First-principles data

[DFT (r2SCAN)] Hf₂ZrNb (P4/mmm): real dielectric function ε1(633 nm) = -7.4, optical dielectric constant (imaginary part, 633 nm) = 10
[r²SCAN+rVV10] Cs₂BeTiS₄ (Fddd): average volume per atom = 29.1 A^3/atom
[DFT (r2SCAN)] MgAgAs-type LuNiSb: B/G = 1.54, longitudinal acoustic velocity = 4.49 km/s, vt = 2.65 km/s, average elastic wave velocity vm = 2.93 km/s, θD = 321 K, theoretical minimum κL = 0.74 W/m·K [measured: longitudinal speed of sound = 4.5 km/s (polycrystal, 295 K, ultrasonic pulse measurement), transverse speed of sound = 2.585 km/s (polycrystal, 295 K, ultrasonic pulse measurement)]
[DFT (r2SCAN)] Ti3O5(SeO3) (P1): calculated direct band gap = 3.07 eV
[hybrid DFT (HSE06)] ytterbium oxyhydroxide (Pnma): calculated direct band gap = 5.20 eV
[hybrid DFT (HSE06)] cesium cobalt trichloride (P6₃/mmc): calculated VBM–CBM gap = 4.35 eV
[DFT (r2SCAN)] ScZr5 (P-62m): avg. Bader charge (Sc) = 1.17 e, avg. Bader charge (Zr) = -0.22 e
[hybrid DFT (HSE06)] ZnMnCl₄ (P2/m): calculated VBM–CBM gap = 4.70 eV
[DFT (r2SCAN)] Ir₇Zn₅B₃ (Pmma): number of electrons in occupied 5d states per Ir atom = 8.2, iridium 5d band centre (filled states only, Fermi level at zero) = -3.23 eV, number of electrons in occupied 3d states per Zn atom = 10, zinc 3d band centre (filled states only, Fermi level at zero) = -7.31 eV, number of electrons in occupied 2p states per B atom = 2.6, boron 2p band centre (filled states only, Fermi level at zero) = -5.43 eV
[DFT (r2SCAN)] Ta₄W₃Pt (Pmmm): Ta 5d PDOS at EF (states/eV/Ta atom) = 0.45, W 5d PDOS at EF (states/eV/W atom) = 0.53, Pt 5d PDOS at EF (states/eV/Pt atom) = 0.39
[DFT (r2SCAN)] V₂MoRh (P4/mmm): CIE 1976 lightness = 84, color coordinate a* = 2, CIELAB b* = 4, C* value in CIELAB color space = 4
[DFT (r2SCAN)] calcium thiosilicate (Ama2): elastic tensor component C44 = 22.7 GPa, elastic tensor component C55 = 19.0 GPa, elastic tensor component C66 = 18.8 GPa
[r²SCAN+rVV10] Rb4Y3USe8 (R-3m): average volume per atom = 30.6 A^3/atom
[DFT (r2SCAN)] V₂MoAu (P4/mmm): E_f = -0.07 eV/atom
[r²SCAN+rVV10] RbLaHgS3 (Cmcm): effective mass of electrons = 0.36 mₑ
[DFT (r2SCAN)] LaFe₂GeSi (I4mm): number of electrons in occupied 4s states per Ge atom = 1.4, germanium 4s band centre (filled states only, Fermi level at zero) = -8.90 eV, number of electrons in occupied 4p states per Ge atom = 3.2, germanium 4p band centre (filled states only, Fermi level at zero) = -2.88 eV, number of electrons in occupied 3p states per Si atom = 3.1, silicon 3p band centre (filled states only, Fermi level at zero) = -2.99 eV